When a neutral vacant hafnium site in BaPbHf<sub>2</sub>O<sub>6</sub> (space group Amm2) (periodic cell with 40 atoms) is calculated with DFT-LDA, the theoretical widest gap near the Fermi level is 2.562 eV and the theoretical gap between filled and empty levels is 0.509 eV.

We ran DFT-LDA on calcium at the lanthanum position in LaAlB<sub>2</sub>O<sub>6</sub> (space group R-3) (1 of 4 replaced) and found that its theoretical widest gap near the Fermi level is 5.240 eV and its theoretical gap between filled and empty levels is 0.000 eV.

When Na<sub>2</sub>ScAgCl<sub>6</sub> (space group R3) is calculated with DD-RSH-CAM, the theoretical widest gap near the Fermi level is 6.888 eV and the theoretical gap between filled and empty levels is 6.888 eV.

When a neutral sulfur self-interstitial in SrLaAgS<sub>2</sub>Te (space group Cmcm) (periodic cell with 36 atoms) is calculated with HSE06 hybrid DFT, the theoretical widest gap near the Fermi level is 1.887 eV and the theoretical gap between filled and empty levels is 1.887 eV.

We ran PBE0 on Fe substituting for V in LuVO4 (space group C2/c) (1 in 4) and found that its theoretical widest gap near the Fermi level is 2.908 eV, its theoretical gap between filled and empty levels is 2.908 eV, its net spin moment of the cell is 3 μB and its largest spin moment on one atom is 2.452 μB. In the lab, undoped LuVO4 (I41/amd) shows a band gap of 3.76 eV (optical absorption).

We ran DFT-LDA on aluminum at the zinc position (site 4 of 4) in Mg<sub>2</sub>Zn<sub>4</sub>SSe<sub>5</sub> (space group P3m1) (25% Al-doped) and found that its theoretical widest gap near the Fermi level is 0.872 eV and its theoretical gap between filled and empty levels is 0.000 eV.

When a neutral Se-on-Pb antisite in Li2PbGeS3Se (space group Cm) (32-atom cell) is calculated with GW (G0W0@r2SCAN), the theoretical widest gap near the Fermi level is 2.607 eV and the theoretical gap between filled and empty levels is 2.607 eV.

We ran r2SCAN meta-GGA on cadmium at the copper position in rhombohedral β-CuCNS (12.5% Cd-doped) and found that its theoretical widest gap near the Fermi level is 1.486 eV and its theoretical gap between filled and empty levels is 0.000 eV. Experimentally, CuCNS (β, R3m) has an optical gap of 3.6 eV (p-type, absorption edge at 345 nm, diffuse reflectance).